{"formula": "HfZrTi2O8", "sg": "P2", "case": "neutral Hf-on-Ti antisite (site 1 of 2), 24-atom cell", "xc": "r2SCAN", "mean outward NN displacement Δr around the defect [Å]": 0.073, "largest atomic shift in the host crystal [Å]": 0.136}
{"formula": "SiC", "sg": "P63/mmc", "xc": "revPBE", "electronic density of states near the Fermi level (within about 0.4 eV) [states/eV per atom]": 0.100}
{"formula": "BN", "sg": "F-43m", "case": "(110) surface, 5.1 Å film", "xc": "RPBE", "E_vac − E_VBM [eV]": 6.34}
{"formula": "PtGa2", "sg": "I4/mmm", "case": "Zn substituting for Ga, under -0.8% of biaxial strain in the (001) plane, 6.25% Zn", "xc": "PBE", "a [Å]": 4.215, "lattice constant c [Å]": 6.072, "doped-site bond distance d_avg, averaged over the 4 nearest neighbours [Å]": 2.627, "relative variation of the volume per atom [%]": -0.216}
{"formula": "rock salt lithium hydride", "case": "(110) slab, t_film = 9.9 Å", "xc": "LAK", "EA [eV]": 0.88}
{"formula": "RuO2", "sg": "Pa-3", "xc": "LDA", "electronic density of states near the Fermi level (within about 0.4 eV) [states/eV per atom]": 0.492}
{"formula": "defect chalcopyrite cadmium selenogallate", "xc": "PBE", "theoretical band gap [eV]": 1.33, "experiment": "band gap = 2.43 eV"}
{"formula": "monoclinic Ge1 Si1 Ti1", "sg": "P2/c, #13", "case": "(001) slab, t_film = 6.3 Å", "xc": "PBEsol", "surface energy γ [J/m²]": 1.84}
{"formula": "tetragonal Al1 Ge1 Na1", "sg": "P4/nmm, #129", "case": "(100) slab, t_film = 10.4 Å", "xc": "r2SCAN", "work function Φ [eV]": 3.52}
{"formula": "Mg2H2O3", "sg": "P-3m1", "case": "F substituting for O (6-fold site), 1 in 12", "xc": "r2SCAN+D3(BJ)", "theoretical largest spacing between adjacent energy levels near the Fermi level [eV]": 3.553, "theoretical E_gap (HOMO-LUMO) [eV]": 0.000}
{"formula": "BaAlSi", "sg": "P-6m2", "case": "Ca substituting for Ba, 1 in 8", "xc": "revTPSS", "electronic density of states near the Fermi level (within about 0.4 eV) [states/eV per atom]": 0.497}
{"formula": "rhombohedral silver indium disulfide (AgInS2)", "sg": "R-3m, #166", "xc": "PBE", "volume per atom [Å³/atom]": 20.3, "experiment": "volume = 19.76 Å³/atom (diffraction)"}
{"formula": "rhombohedral ordered In0.6Ga0.4P0.8As0.2", "sg": "R3m, #160", "case": "(11-20) slab, t_film = 8.2 Å", "xc": "PBE", "mean nearest-neighbor separation [Å]": 2.457, "extent of the slab's atomic coordinates along the surface normal [Å]": 7.200, "minimum atomic pair distance r_min [Å]": 2.350}
{"formula": "monoclinic ordered Sc0.25In0.5Al0.25N", "sg": "P2/m, #10", "xc": "mBJ", "me* [m0]": 0.22}
{"formula": "rhombohedral Bi1 C2 Nb1", "sg": "R3m, #160", "xc": "PBE+D3(BJ)", "hole eff. mass (directional harmonic avg.) [m0]": 0.594}
{"formula": "hexagonal Cu1 Sn1 Ti1", "sg": "P63mc, #186", "case": "(10-10) slab, t_film = 11.5 Å", "xc": "PET-OMat-S (machine-learned potential)", "surface energy γ [J/m²]": 1.36}
{"formula": "tetragonal Cl1 F1 Li2", "sg": "P4/mmm, #123", "case": "(110) slab, t_film = 16.5 Å", "xc": "HSE06+D3(BJ)", "E_vac − E_VBM [eV]": 8.58}
{"formula": "cubic Fe2 Hf1", "sg": "Fd-3m, #227", "case": "substitutional Ta on the Hf site, site fraction 1/8", "xc": "SevenNet-l3i5 (machine-learned potential)", "substitution energy [eV]": 0.49}
{"formula": "trigonal Al1 In5 N6", "sg": "P31m, #157", "xc": "PBEsol", "ΔEf [eV per atom]": -0.26}
{"formula": "trigonal ordered Si0.5Ge0.25Sn0.25", "sg": "P3m1, #156", "xc": "r2SCAN", "electronic density of states near the Fermi level (within about 0.4 eV) [states/eV per atom]": 0.080}
{"formula": "monoclinic ordered Hf0.5Zr0.5SeTe", "sg": "Pm, #6", "case": "atomically thin sheet, number of layers: 2", "xc": "PBE+D3(BJ)", "remark": "doubtful", "work function Φ [eV]": 4.82}
{"formula": "rhombohedral lithium aluminide (LiAl)", "sg": "R-3m, #166", "case": "neutral Li on the Al site, (111) biaxial strain ε = +2%, 32-atom cell, Li-rich limit", "xc": "r2SCAN", "remark": "doubtful: it includes the strain energy of another functional's geometry", "E_form [eV]": -0.43}
{"formula": "tetragonal ordered W0.5Mo0.5O3", "sg": "P4cc, #103", "xc": "B3LYP", "theoretical largest spacing between adjacent energy levels near the Fermi level [eV]": 2.272, "theoretical E_gap (HOMO-LUMO) [eV]": 2.272}
{"formula": "monoclinic Bi1 S3 Sb1", "sg": "Cm, #8", "case": "atomically thin sheet, number of layers: 2", "xc": "PBE+D3(BJ)", "remark": "doubtful", "E_vac − E_VBM [eV]": 5.72}
{"formula": "trigonal Br9 Cs2 Rb1 Sn3", "sg": "P-3m1, #164", "xc": "SevenNet-0 (machine-learned potential)", "ω_max(Γ) of the simulation cell [cm⁻¹]": 148.8}
{"formula": "trigonal Al2 As3 Ga1", "sg": "P3m1, #156", "case": "neutral H at an interstitial site, 24 atoms per supercell", "xc": "r2SCAN", "largest atomic shift in the host crystal [Å]": 0.417}
{"formula": "rhombohedral ordered Cd0.4Hg0.2Zn0.4S", "sg": "R3m, #160", "case": "(11-20) slab, t_film = 6.0 Å", "xc": "r2SCAN", "surface energy γ [J/m²]": 0.40}
{"formula": "orthorhombic indium monoantimonide (InSb)", "sg": "Cmc21, #36", "case": "substitutional Ti on the In site, biaxial ε∥ = +3.6% on (11-20), 25% Ti", "xc": "PBE", "unit cell dimension b [Å]": 8.365, "lattice constant c [Å]": 7.946, "doped-site bond distance d_avg, averaged over the 4 nearest neighbours [Å]": 2.809, "relative variation of the volume per atom [%]": -2.543}
{"formula": "In5PAsSb3", "sg": "R3m", "case": "(11-20) surface, 8.9 Å film", "xc": "PBEsol+D3(BJ)", "E_vac − E_VBM [eV]": 4.69}
{"formula": "wolframite-type MnMoO4", "sg": "P2/c", "case": "W substituting for Mo, 1 in 4", "xc": "HSE06", "theoretical E_gap (HOMO-LUMO) [eV]": 1.644, "M_tot per cell [μB]": 0.000, "maximum atom-resolved spin moment [μB]": 4.430}
{"formula": "rhombohedral Co1 Ni1", "sg": "R-3m, #166", "case": "(11-20) slab, t_film = 7.3 Å", "xc": "r2SCAN+rVV10", "remark": "doubtful: it includes the strain energy of another functional's geometry", "surface energy γ [J/m²]": 2.84}
{"formula": "Ru", "case": "(10-10) film, about 12 Å thick, with Fe for the outermost Ru", "xc": "PBEsol", "work function Φ [eV]": 4.88}